DFT results

ordered LiNbSe₁.₅S₀.₅ (space group P3m1), (11-20) facet, 6.9 Å slab
functional: HISS
theoretical band gap: 0.18 eV

LiZrPtGa (space group F-43m)
functional: HSE12
theoretical band gap: 1.95 eV

Y2Sc2AlN5 (space group C2/m)
functional: HSE12s
theoretical band gap: 1.40 eV

Zn6Hg2S6TeSe (space group Imm2)
functional: B1WC
theoretical band gap: 1.56 eV

CaLaSi₂ (space group Cmcm), (001) facet, 16.4 Å slab
functional: HSE06 hybrid DFT
theoretical band gap: 0.00 eV

RuN2 (space group Pnnm), (100) surface, 6.1 Å film
functional: HSEsol+SOC
theoretical band gap: 0.00 eV

Mn₂AuN (space group R-3m), (11-20) facet, 8.6 Å slab
functional: WC
theoretical band gap: 0.00 eV

AgCuAl₂Se₄ (space group I-42m), (100) facet, 11.2 Å slab
functional: HSE06 hybrid DFT
theoretical band gap: 1.45 eV

MgCd₂SSe₂ (space group P3m1), (11-20) facet, 7.8 Å slab
functional: HSE06 hybrid DFT
theoretical band gap: 2.41 eV

MgZr₄Cu (space group P4/mmm), (101) facet, 12.1 Å slab
functional: HISS
theoretical band gap: 0.00 eV

Ba₂TiMnSe₆ (space group P-3m1), (10-10) facet, 18.0 Å slab
functional: HSE06 hybrid DFT
remark: not the ground state
theoretical band gap: 0.00 eV

high-pressure UO₃, (100) facet, 5.2 Å slab
functional: DFT (PBEsol)
theoretical band gap: 2.03 eV
experiment: bulk UO3 (phase not stated): band gap 2.3 eV

Mo4Rh5Zn (space group P4/mmm)
functional: HSEsol
theoretical band gap: 0.00 eV

SrCaScAgTe₄ (space group P2/m)
functional: TPSS
theoretical band gap: 0.31 eV

PtS₂ (space group P6₃mc), two-dimensional crystal, 4 layers thick
functional: sX-LDA
theoretical band gap: 1.08 eV
experiment: PtS2 (1T layered, P-3m1): band gap 1.03 eV (few layers, film, 3.8 nm, 77 K, STS)

Cs₂UO₄ (space group I4/mmm), (100) facet, 4.4 Å slab
functional: HSE06 hybrid DFT
theoretical band gap: 3.65 eV

Sc3TiIr4 (space group P4/mmm), (110) surface, 10.9 Å film
functional: r2SCAN meta-GGA
theoretical band gap: 0.00 eV

thortveitite-type Sc₂Ge₂O₇ (space group C2/m), (110) facet, 15.4 Å slab
functional: HSE06 hybrid DFT
theoretical band gap: 5.93 eV

AgRh₃Ni₅ (space group Fmm2)
functional: DFT (PBEsol)
theoretical band gap: 0.00 eV

Sc₆As₂S (space group C2/m), (110) facet, 7.0 Å slab
functional: HSE06 hybrid DFT
theoretical band gap: 0.00 eV

La₅As₄Bi (space group I4/mmm)
functional: HSE06 hybrid DFT
theoretical band gap: 0.00 eV

Y₃PdAl₃Si₂ (space group P-62m), (10-10) facet, 11.8 Å slab
functional: HSEsol
theoretical band gap: 0.00 eV

Si₂As₂O (space group Cmc2₁)
functional: LAK
theoretical band gap: 1.76 eV

HfTaNb₂C₄ (space group R3m)
functional: HSE06 hybrid DFT
theoretical band gap: 0.00 eV

Sr₂NbN₃ (space group C2/c)
functional: sX-LDA
theoretical band gap: 3.00 eV

Bi₃Sb₃S₄Te₅ (space group P1)
functional: HSE06+D3
theoretical band gap: 1.05 eV

Li₂V₂Os₂SnPb (space group P-4m2)
functional: SOGGA
remark: doubtful: the gap is so narrow that the bands may be crossed or inverted
theoretical band gap: 0.06 eV

ordered In₀.₂₅Al₀.₇₅As₀.₇₅Sb₀.₂₅ (space group Cm)
functional: HISS
theoretical band gap: 1.86 eV

Na₂Cu₂ZrS₄ (space group C2/m), (001) facet, 19.5 Å slab
functional: r2SCAN meta-GGA
theoretical band gap: 0.16 eV

CoI₃ (space group R-3), two-dimensional crystal, number of layers: 1
functional: GW (G₀W₀@r2SCAN)
theoretical band gap: 2.79 eV

Ag2HgSiSeTe3 (space group Cm), (010) surface, 8.8 Å film
functional: HSE06 hybrid DFT
theoretical band gap: 1.97 eV

V₃Mo (space group Cmcm), (110) facet, 14.6 Å slab
functional: HSE06 hybrid DFT
theoretical band gap: 0.00 eV